Computed values

MACE-MPA-0 (machine-learned potential) predicts that rhombohedral Sc2Ga2AlN5 in R3m, #160 has a frequency of the lowest Γ-point optical mode (negative values denote imaginary frequencies) of 87.86 cm^-1.

PET-OMAD-S (machine-learned potential) gives tetragonal NbV4Si3 in I4/mcm, #140 (+3.6% biaxial strain in the (001) plane) a strain-induced change in total energy of 41.46 meV per atom and a half-trace of the in-plane stress tensor (compression negative) of 12.98 GPa.

LDA predicts that a 2D sheet of SnGeTe2 (remark: doubtful) has a VBM depth below vacuum of 4.1 eV.

r²SCAN predicts that orthorhombic TiTa3Mo4 in Cmm2, #35 (-0.5% biaxial strain in the (010) plane) has a density of states within about 0.2 eV of the Fermi energy of 0.888 states/eV per atom, a strain-induced change in total energy of 0.861 meV per atom and a half-trace of the in-plane stress tensor (compression negative) of -1.626 GPa.

r²SCAN+D4 gives AlAs a calculated band gap of 1.8 eV. Experimentally, it has a band gap of 2.16 eV (298 K).

PBE gives tetragonal LaOCl (+4.5% biaxial strain in the (100) plane, other dimensions held) (remark: doubtful) an orientationally averaged effective hole mass (harmonic average) of 1.097 m0.

HSE06 predicts that zuktamrurite (FeP2) (+1.5% biaxial strain in the (001) plane) has a calculated band gap of 1.7 eV. Measurements on unstrained FeP2 (C18, Pnnm) find a band gap of 0.4 eV.

PBE gives trigonal Cu2InAlO4 in P-3m1, #164 (on the lattice of Cu2GaAlO4) a calculated band gap of 0.8 eV.

PBEsol gives L12 NbRu3 in Pm-3m a frequency of the lowest Γ-point optical mode (negative values denote imaginary frequencies) of 143.6 cm^-1.

PET-OMat-S (machine-learned potential) predicts that tetragonal CoCu2Ga in P4mm, #99 (remark: without LO-TO splitting) has a highest optical phonon frequency at Γ of 239 cm^-1.

PBEsol gives orthorhombic In2AlN3 in Imm2, #44 (-3.6% uniaxial strain along [001]) a largest Al–ligand distance in the first coordination shell of 1.945 angstrom and an average transverse strain of 1.424 %.

HSE06@PBE predicts that a 2D sheet of GeO has an electron affinity of 2.6 eV.

PW91 gives trigonal HfMoN2 in P-3m1, #164 (-1% biaxial strain in the (10-10) plane) (remark: doubtful) an average vF of 3.421 10⁵ m/s.

PBEsol gives Pb2ZrTiO6 in R3m (+1.6% biaxial strain in the (0001) plane, other dimensions held) an orientationally averaged effective hole mass (harmonic average) of 0.668 m0, a strain-induced change in total energy of 6.516 meV per atom and a half-trace of the in-plane stress tensor (compression negative) of 5.148 GPa.

SevenNet-0 (machine-learned potential) predicts that hexagonal YCd2InO5 in P63/mmc, #194 has a bulk elastic modulus of 117 GPa.

LDA gives ScGaAlN3 in I4mm (-3% biaxial strain in the (001) plane, other dimensions held) (remark: doubtful) an electron effective mass of 0.17 m0.

PBEsol gives Sb2GaP3 in P3m1 (remark: doubtful: it relaxed to a cell whose proportions differ from the given one's by over 8%; without LO-TO splitting) a highest optical phonon frequency at Γ of 382 cm^-1.

PBE+D3(BJ) gives monoclinic WMoO4 in Cm, #8 (remark: without LO-TO splitting) a highest optical phonon frequency at Γ of 710 cm^-1.

PBE predicts that cubic Sr2InTaO6 in Fm-3m, #225 has a mass density of 6.702 g/cc, an avg. NN distance rNN of 2.189 angstrom, a lattice parameter along the a axis of 8.252 angstrom and a shortest In nearest-neighbor distance of 2.138 angstrom. In experiments on it, a = 8.212 Å (diffraction).

PBEsol gives hexagonal Ti6GaAs in P-6m2, #187 (-1% biaxial strain in the (0001) plane) a mean atomic volume of 15 A^3/atom.

r²SCAN predicts that tetragonal Ba2ZnH6 in I4/mmm, #139 has an electron effective mass of 0.46 m0.

SevenNet-l3i5 (machine-learned potential) predicts that La2FeSiO6 in P-1 (remark: not the ground state) has a bulk elastic modulus of 152 GPa.

SevenNet-0 (machine-learned potential) predicts that monoclinic PdNiGeSi in Pm, #6 (+3% biaxial strain in the (001) plane) (remark: doubtful: it relaxed to a cell whose proportions differ from the given one's by over 8%) has a mean atomic volume of 15 A^3/atom.

LDA gives Nb2CSn MAX phase a density of states within about 0.2 eV of the Fermi energy of 0.440 states/eV per atom.

PBEsol gives cubic AlSb in Pa-3, #205 a mass density of 4.650 g/cc, an avg. NN distance rNN of 2.653 angstrom, a lattice parameter along the a axis of 7.518 angstrom and a shortest Al nearest-neighbor distance of 2.653 angstrom. As measured, AlSb (F-43m) has a density of 4.28 g/cm³.

r²SCAN+rVV10 predicts that tetragonal SrAl2HfO6 in P4/mmm, #123 has a frequency of the lowest Γ-point optical mode (negative values denote imaginary frequencies) of -211.9 cm^-1.

PET-MAD-S 1.6+D3(BJ) (machine-learned potential) gives trigonal Mo2S2SeTe in P3m1, #156 (+2% uniaxial strain along [0001]) (remark: without LO-TO splitting) a highest optical phonon frequency at Γ of 425 cm^-1.

PBEsol predicts that tetragonal CuCoO2 in P4/mmm, #123 (remark: not the ground state) has a maximum local spin moment of 2.231 μB.

PBE gives hexagonal Mg2In2O5 in P63/mmc, #194 a mean atomic volume of 13 A^3/atom.

LDA gives a 2D sheet of PbZnSe2 (+1.5% biaxial strain in its plane) (remark: doubtful) an electron affinity of 5.5 eV.

SevenNet-0 (machine-learned potential) gives orthorhombic Ta3NbS10 in Pmm2, #25 a formation enthalpy of -0.7 eV/atom.

r²SCAN predicts that trigonal Zr2SSe3 in P-3m1, #164 (P-3m1 order with 25% unlike pairs) (remark: doubtful: it includes the strain energy of another functional's geometry) has a formation enthalpy of -1.6 eV/atom.